DFT results

With GGA-PBE, we obtain for Ba2PbSn3O9 [P4/mmm] a polycrystalline shear modulus in the Voigt-Reuss-Hill approximation of 84.51 GPa, a polycrystalline Young's modulus (Hill) of 210.5 GPa, a single-crystal elastic constant C11 of 250.9 GPa, a single-crystal elastic constant C12 of 81.93 GPa and a single-crystal elastic constant C13 of 79.86 GPa.
Calculations on rhombohedral Au3AsSe3 [R3c, No. 161] with SevenNet-l3i5+D3(BJ) (machine-learned potential) yield a polycrystalline shear modulus in the Voigt-Reuss-Hill approximation of 12.48 GPa, a polycrystalline Young's modulus (Hill) of 33.79 GPa, a single-crystal elastic constant C11 of 53.14 GPa, a single-crystal elastic constant C12 of 29.68 GPa, a single-crystal elastic constant C13 of 33.27 GPa and a single-crystal elastic constant C33 of 47.01 GPa.
Calculations on TiVW [Imma] with PET-OMat-S (machine-learned potential) yield a polycrystalline shear modulus in the Voigt-Reuss-Hill approximation of 42.26 GPa, a polycrystalline Young's modulus (Hill) of 117.1 GPa, a Poisson's ratio (Voigt–Reuss–Hill average) of 0.385, a polycrystalline longitudinal sound velocity of 4.825 km/s, a v_t (polycrystal) of 2.086 km/s and a Debye temperature derived from elastic moduli of 277.8 K.
With PET-MAD-S 1.6+D3(BJ) (machine-learned potential), we obtain for h-ScN [P63/mmc, No. 194] a polycrystalline shear modulus in the Voigt-Reuss-Hill approximation of 67.20 GPa, a polycrystalline Young's modulus (Hill) of 176.9 GPa and a Poisson's ratio (Voigt–Reuss–Hill average) of 0.316.
With optB88-vdW, we obtain for α-SnO [P4/nmm, No. 129] a polycrystalline shear modulus in the Voigt-Reuss-Hill approximation of 21.56 GPa, a polycrystalline Young's modulus (Hill) of 54.29 GPa, a single-crystal elastic constant C11 of 86.29 GPa, a single-crystal elastic constant C12 of 76.94 GPa and a single-crystal elastic constant C13 of 16.52 GPa.
Calculations on tetragonal intermetallic ScHf3Al12 [P4mm, No. 99] with SevenNet-l3i5 (machine-learned potential) yield a polycrystalline shear modulus in the Voigt-Reuss-Hill approximation of 31.88 GPa, a polycrystalline Young's modulus (Hill) of 86.39 GPa, a single-crystal elastic constant C11 of 141.6 GPa, a single-crystal elastic constant C12 of 92.32 GPa, a single-crystal elastic constant C13 of 71.63 GPa and a single-crystal elastic constant C33 of 140.6 GPa.
Calculations on orthorhombic strontium zinc oxide (SrZnO2) [Pnma, No. 62] with GGA-PBE yield a polycrystalline shear modulus in the Voigt-Reuss-Hill approximation of 49.91 GPa, a polycrystalline Young's modulus (Hill) of 126.4 GPa, a Poisson's ratio (Voigt–Reuss–Hill average) of 0.266, a polycrystalline longitudinal sound velocity of 5.383 km/s, a v_t (polycrystal) of 3.038 km/s and a Debye temperature derived from elastic moduli of 415.4 K.
Calculations on orthorhombic barium lanthanum silicide (Ba3LaSi8) [Cmmm, No. 65] with SevenNet-l3i5 (machine-learned potential) yield a polycrystalline shear modulus in the Voigt-Reuss-Hill approximation of 18.35 GPa and a polycrystalline Young's modulus (Hill) of 49.87 GPa.
With PET-OMat-S (machine-learned potential), we obtain for monoclinic HfO2 a polycrystalline shear modulus in the Voigt-Reuss-Hill approximation of 98.29 GPa, a polycrystalline Young's modulus (Hill) of 254.8 GPa, a Poisson's ratio (Voigt–Reuss–Hill average) of 0.296, a polycrystalline longitudinal sound velocity of 5.833 km/s, a v_t (polycrystal) of 3.138 km/s and a Debye temperature derived from elastic moduli of 459.8 K. Experiment gives it a shear modulus of 109.2 GPa (powder, sonic resonance at room temperature), a Young's modulus of 240 GPa (monoclinic, 298 K) and a Debye temperature of 484 K (polycrystal, from elastic constants, from sonic-resonance elastic moduli). Experiment gives HfO2 (phase not stated) a Poisson's ratio of 0.2.
With PET-MAD-S 1.6 (machine-learned potential), we obtain for Cu6SnPb [Pmm2] a polycrystalline shear modulus in the Voigt-Reuss-Hill approximation of 33.97 GPa, a polycrystalline Young's modulus (Hill) of 91.30 GPa, a Poisson's ratio (Voigt–Reuss–Hill average) of 0.344, a polycrystalline longitudinal sound velocity of 3.775 km/s, a v_t (polycrystal) of 1.843 km/s and a Debye temperature derived from elastic moduli of 251.7 K.
With SevenNet-0 (machine-learned potential), we obtain for trigonal ordered Cd0.5Hg0.5S [P3m1, No. 156] a polycrystalline shear modulus in the Voigt-Reuss-Hill approximation of 12.30 GPa, a polycrystalline Young's modulus (Hill) of 34.08 GPa, a single-crystal elastic constant C11 of 67.02 GPa, a single-crystal elastic constant C12 of 44.72 GPa, a single-crystal elastic constant C13 of 35.96 GPa and a single-crystal elastic constant C33 of 78.41 GPa.
With MACE-MPA-0 (machine-learned potential), we obtain for LiZnGa2 [P2/m] a polycrystalline shear modulus in the Voigt-Reuss-Hill approximation of 12.67 GPa, a polycrystalline Young's modulus (Hill) of 34.92 GPa, a Poisson's ratio (Voigt–Reuss–Hill average) of 0.378, a polycrystalline longitudinal sound velocity of 3.426 km/s, a v_t (polycrystal) of 1.519 km/s and a Debye temperature derived from elastic moduli of 202.5 K.
With MACE-MPA-0 (machine-learned potential), we obtain for rhombohedral InBPSb [R3m, No. 160] (under an applied pressure of 3 GPa) a polycrystalline shear modulus in the Voigt-Reuss-Hill approximation of 29.53 GPa, a polycrystalline Young's modulus (Hill) of 79.39 GPa, a single-crystal elastic constant C11 of 134.5 GPa, a single-crystal elastic constant C12 of 62.95 GPa, a single-crystal elastic constant C13 of 54.62 GPa and a single-crystal elastic constant C33 of 151.9 GPa.
Calculations on wurtzite HgTe [P63mc] with GGA-PBE (remark: doubtful) yield a polycrystalline shear modulus in the Voigt-Reuss-Hill approximation of 12.47 GPa, a polycrystalline Young's modulus (Hill) of 33.33 GPa, a single-crystal elastic constant C11 of 51.84 GPa, a single-crystal elastic constant C12 of 28.45 GPa, a single-crystal elastic constant C13 of 20.52 GPa and a single-crystal elastic constant C33 of 61.92 GPa. When HgTe (F-43m) is measured, the shear modulus is 14.6 GPa (290 K, Hill average from single-crystal stiffnesses) and the Young's modulus is 39.4 GPa (290 K, Hill average from single-crystal stiffnesses).
With MACE-MPA-0 (machine-learned potential), we obtain for CuO [F-43m] a polycrystalline shear modulus in the Voigt-Reuss-Hill approximation of 11.35 GPa, a polycrystalline Young's modulus (Hill) of 33.13 GPa and a ΔE relative to P42/mmc of 154.2 meV per atom. Measurements on CuO (C2/c) find a shear modulus of 47 GPa (polycrystal, measured elastic data extrapolated to full density) and a Young's modulus of 125 GPa (polycrystal, measured elastic data extrapolated to full density).
With LDA, we obtain for rock-salt SnSe [Fm-3m] a polycrystalline shear modulus in the Voigt-Reuss-Hill approximation of 35.89 GPa, a polycrystalline Young's modulus (Hill) of 89.70 GPa, a Poisson's ratio (Voigt–Reuss–Hill average) of 0.249, a polycrystalline longitudinal sound velocity of 4.099 km/s, a v_t (polycrystal) of 2.368 km/s and a Debye temperature derived from elastic moduli of 265.4 K. Experimentally, SnSe (Pnma) has a Poisson's ratio of 0.37 (ultrasonic pulse echo), a transverse speed of sound of 1250 m/s (ultrasonic pulse echo) and a Debye temperature of 142 K (300 K, from elastic constants, derived from sound speeds along b, ultrasonic pulse-echo). Experimentally, SnSe (α, Pnma) has a shear modulus of 16 GPa, a Young's modulus of 39 GPa and a longitudinal speed of sound of 2717 m/s.